{"compound": "Zr2W3N5", "space_group": "P-6m2, No. 187", "method": "optB88-vdW", "density of states N(E) averaged over approximately EF ± 0.2 eV [states/eV per atom]": 0.292}
{"compound": "LuFeO3", "space_group": "R-3c, No. 167", "experiment": "LuFeO3 (Pnma): volume = 10.94 Å³/atom (diffraction)", "method": "r²SCAN", "V/N [Å³/atom]": 11}
{"compound": "iron monogermanide", "space_group": "Pm-3m, No. 221", "experiment": "FeGe (P213): volume = 12.89 Å³/atom (diffraction)", "method": "TPSS", "V/N [Å³/atom]": 12}
{"compound": "BaAs2", "space_group": "P21/m", "method": "PET-OMat-S (machine-learned potential)", "formation energy per atom [eV atom⁻¹]": -0.8}
{"compound": "niggliite (PtSn)", "method": "WC", "density of states N(E) averaged over approximately EF ± 0.2 eV [states/eV per atom]": 0.378, "mean Fermi velocity ⟨vF⟩ [10⁵ m/s]": 9.607}
{"compound": "Ir3Ga2Al", "space_group": "P4/mmm", "system": "+1.5% biaxial strain in the (001) plane", "method": "LDA", "remark": "doubtful: the average over energy may be far from the value at the Fermi level itself, and can even change the other way", "density of states N(E) averaged over approximately EF ± 0.2 eV [states/eV per atom]": 0.474}
{"compound": "TiTa2C2", "space_group": "Immm, No. 71", "method": "GGA-PBEsol", "remark": "without LO-TO splitting", "top zone-centre optical mode [cm⁻¹]": 673}
{"compound": "Mn4GaAl", "space_group": "Cmmm, No. 65", "system": "under biaxial strain of -3.6% in the (001) plane", "method": "vdW-DF-C09", "density of states N(E) averaged over approximately EF ± 0.2 eV [states/eV per atom]": 0.948}
{"compound": "NbRhPb", "space_group": "F-43m, No. 216", "method": "r²SCAN", "electron effective mass [m_0]": 0.24}
{"compound": "Se5S3", "space_group": "P1", "system": "at 2 GPa", "method": "HSE06+D3", "calculated bandgap [eV]": 2.3}
{"compound": "tin(IV) oxide", "space_group": "Pnma, No. 62", "experiment": "SnO2 (phase not stated): band gap = 3.5 eV (before swift heavy ion irradiation)", "method": "evGW@r²SCAN", "calculated bandgap [eV]": 3.3}
{"compound": "Cs4Hg2PAs", "space_group": "P-6m2, No. 187", "method": "r²SCAN", "calculated bandgap [eV]": 0.0}
{"compound": "InGa3As4", "space_group": "P-4m2, No. 115", "method": "r²SCAN", "length of lattice vector a [Å]": 4.078, "c-axis lattice parameter [Å]": 11.60, "density [g cm⁻³]": 5.369, "average nearest-neighbour interatomic distance [Å]": 2.484}
{"compound": "Zr2AuAg", "space_group": "I4/mmm", "method": "HSE12", "density of states N(E) averaged over approximately EF ± 0.2 eV [states/eV per atom]": 0.847, "mean Fermi velocity ⟨vF⟩ [10⁵ m/s]": 5.787}
{"compound": "TlGa3Al2N6", "space_group": "P3m1, No. 156", "method": "vdW-DF-cx", "remark": "doubtful: it includes the strain energy of another functional's geometry", "formation energy per atom [eV atom⁻¹]": -0.6}
{"compound": "Ga2AsSb", "space_group": "P3m1, No. 156", "system": "+2.4% [11-20] uniaxial strain", "method": "WC", "strain-induced change in total energy [meV per atom]": 3.713, "uniaxial normal stress (compression negative) [GPa]": 2.010}
{"compound": "Sn5Si3", "space_group": "Amm2, No. 38", "method": "r²SCAN", "lowest optical-branch frequency at the BZ center (negative for an imaginary mode) [cm⁻¹]": 37.17}
{"compound": "delafossite ScCuO2", "space_group": "R-3m, No. 166", "method": "r²SCAN+D3(BJ)-ATM", "lowest optical-branch frequency at the BZ center (negative for an imaginary mode) [cm⁻¹]": 137.7, "mean clamped-ion dielectric constant": 5.530, "orientationally averaged refractive index in the long-wavelength limit": 2.352, "linear birefringence (e-ray index minus o-ray index)": -0.192}
{"compound": "Cr3N", "space_group": "P6_322, No. 182", "system": "under biaxial strain of -1.5% in the (0001) plane", "method": "LDA", "calculated bandgap [eV]": 0.0}
{"compound": "Sn3Ge2Si3", "space_group": "P3m1", "method": "GFN1-xTB (tight binding)", "elastic modulus C44 [GPa]": 16.94, "Hill-averaged Poisson ratio": 0.360, "empirical Vickers hardness estimate [GPa]": 2.773, "polycrystalline longitudinal sound velocity [km/s]": 4.265, "transverse sound velocity vt of the polycrystalline aggregate [km/s]": 1.994, "θD from elastic constants [K]": 224.7}
{"compound": "TiFe2Co2Au", "space_group": "Imm2", "system": "+2% biaxial strain in the (001) plane", "method": "PBEsol+SOC", "remark": "doubtful", "density of states N(E) averaged over approximately EF ± 0.2 eV [states/eV per atom]": 0.807, "maximum site-projected spin moment [μB]": 2.367, "largest absolute orbital contribution to an atom's magnetic moment [μB]": 0.054}
{"compound": "copper trifluoride", "space_group": "C2/m, No. 12", "system": "under biaxial strain of -1.6% in the (001) plane", "method": "r²SCAN+D3(BJ)", "V/N [Å³/atom]": 12}
{"compound": "Ag3H2F", "space_group": "I4/mmm, No. 139", "method": "GGA-PBEsol", "formation energy per atom [eV atom⁻¹]": -0.1}
{"compound": "MgMo2O4", "space_group": "Fd-3m, No. 227", "method": "HSE", "calculated bandgap [eV]": 0.0}